Computed values

vacancy-ordered double perovskite Cs2TeI6, under 1.5 GPa by DFT (LDA) → calculated Eg (direct) 1.167 eV
trigonal SrGaSnH in P3m1 by HSE06@PBE → calculated Eg (direct) 1.118 eV
cubic LiI by PBE0@PBE → calculated Eg (direct) 6.185 eV [measured: band gap = 6.1 eV (NaCl structure)]
tetragonal PbTiO3 in P4mm, under 12 GPa by HSEsol → calculated Eg (direct) 2.672 eV
rhombohedral ordered Ga0.5Al0.5N in R3m, (0001) plane strained biaxially by -0.8% by PBE0@PBE → calculated Eg (direct) 4.737 eV
MgGeO3 in R-3c by PBE+D3(BJ) → calculated Eg (direct) 2.640 eV [measured: MgGeO3 (Pbca): optical gap = 5.68 eV (polycrystal, 295 K, diffuse reflectance)]
CaCAs2 in R-3m by HSE06@PBE → calculated Eg (direct) 1.359 eV
zincblende InP, under 4 GPa by GW (G₀W₀@PBE) → calculated Eg (direct) 1.540 eV [measured: InP (F-43m) at ambient pressure: band gap = 1.35 eV (300 K)]